DFT results

Within DFT-PBEsol, NbO4V (space group No. 65) (uniaxial [100] strain of -1.2%) is found to have an average volume per atom of 10.7 Å^3/atom.
Ru3CoAl6 (space group P3m1) (-0.5% uniaxial strain along [1-100]) was studied in DFT-PBEsol, where its average volume per atom equals 14.8 Å^3/atom.
Within MEAM (force field), MnFeCo3Ni3 (space group R-3m) (+0.75% biaxial strain in the (0001) plane) is found to have an average volume per atom of 11.3 Å^3/atom.
TiNbSi4 (space group Amm2) was studied in DFT-PBEsol, where its average volume per atom equals 14.3 Å^3/atom.
GeSiO4 (space group Cmmm) (at 6 GPa) was studied in DFT-PBE, where its average volume per atom equals 8.7 Å^3/atom.
SrBaZr2O6 (space group Fm-3m) was studied in DFT-PBE, where its average volume per atom equals 14.8 Å^3/atom.
Within PET-MAD-S 1.6 (machine-learned potential), InNaO (space group P4/mmm) is found to have an average volume per atom of 16.3 Å^3/atom.
GaAlAsSb (space group R3m) (at 3 GPa) was studied in DFT-PBE, where its average volume per atom equals 25.5 Å^3/atom.
B4Cr4FeMn (space group No. 83) (uniaxial [001] strain of -0.75%) was studied in DFT-PBEsol, where its average volume per atom equals 8.5 Å^3/atom.
GeSi5N8 (space group I-4) was studied in PET-OMat-S (machine-learned potential), where its average volume per atom equals 10.1 Å^3/atom.
CdO2Zn (space group No. 156) (+2.25% isotropic strain within the (0001) plane) was studied in PET-OMat-S (machine-learned potential), where its average volume per atom equals 15.0 Å^3/atom.
GeSb2Se4 (space group I-4m2) was studied in DFT (LDA), where its average volume per atom equals 25.0 Å^3/atom.
CuLuSn (space group No. 186) was studied in DFT-PBEsol, where its average volume per atom equals 19.8 Å^3/atom.
Ge5Si3 (space group No. 156) (under an applied pressure of 1.5 GPa) was studied in DFT-PBEsol, where its average volume per atom equals 21.2 Å^3/atom.
Within DFT-PBE, AsIn2N (space group No. 160) is found to have an average volume per atom of 22.3 Å^3/atom.
CoNiRu2 (space group No. 225) (under an applied pressure of 6 GPa) was studied in DFT-PBEsol, where its average volume per atom equals 11.8 Å^3/atom.
NbO4Zr (space group No. 115) was studied in SevenNet-0 (machine-learned potential), where its average volume per atom equals 11.4 Å^3/atom.
AlO8ScTa2 (space group No. 3) was studied in SevenNet-l3i5 (machine-learned potential), where its average volume per atom equals 11.2 Å^3/atom.
SrRh2P2 (space group I4/mmm) was studied in SevenNet-0 (machine-learned potential), where its average volume per atom equals 19.1 Å^3/atom.
Within DFT (LDA), Ge3Si7Sn4 (space group No. 160) (under an applied pressure of 1.5 GPa) is found to have an average volume per atom of 23.0 Å^3/atom.
MgHgS2 (space group R3m) (-1.5% biaxial strain in the (0001) plane) was studied in DFT-PBEsol, where its average volume per atom equals 23.6 Å^3/atom.
HfO2 (space group P42/nmc) was studied in SevenNet-0 (machine-learned potential), where its average volume per atom equals 11.3 Å^3/atom. In experiments on HfO2 (P21/c), the volume is 11.53 Å³/atom (diffraction).
Within DFT-PBE, Fe2MnNi3 (space group No. 123) (-1% isotropic strain within the (001) plane) is found to have an average volume per atom of 11.1 Å^3/atom.
Within DFT (r2SCAN), Cd5MgS6 (space group No. 157) is found to have an average volume per atom of 25.0 Å^3/atom.
Hg3S2Se (space group No. 156) was studied in DFT (LDA), where its average volume per atom equals 25.8 Å^3/atom.
Within DFT (r2SCAN), P2Zn3 (space group No. 206) (under an applied pressure of 5 GPa) is found to have an average volume per atom of 17.2 Å^3/atom. Experimentally, P2Zn3 (P42/nmc) at ambient pressure has a volume of 18.59 Å³/atom (diffraction).
Within DFT-PBEsol, HfO4W (space group No. 65) is found to have an average volume per atom of 11.8 Å^3/atom.
Within DFT-PBE, wurtzite CdTe (space group P63mc) is found to have an average volume per atom of 36.8 Å^3/atom. Experimentally, CdTe (F-43m) has a volume of 34.01 Å³/atom (diffraction).
In2NSb (space group No. 8) (uniaxial [100] strain of -3.6%) was studied in DFT-PBE, where its average volume per atom equals 24.6 Å^3/atom.
Within DFT (LDA), GeS4Sb2 (space group No. 166) is found to have an average volume per atom of 20.9 Å^3/atom.
Within MACE-MPA-0 (machine-learned potential), Ag4CuNiSn2 (space group Pm) is found to have an average volume per atom of 17.5 Å^3/atom.
Cl2Ge (space group No. 164) was studied in DFT (LDA), where its average volume per atom equals 23.4 Å^3/atom.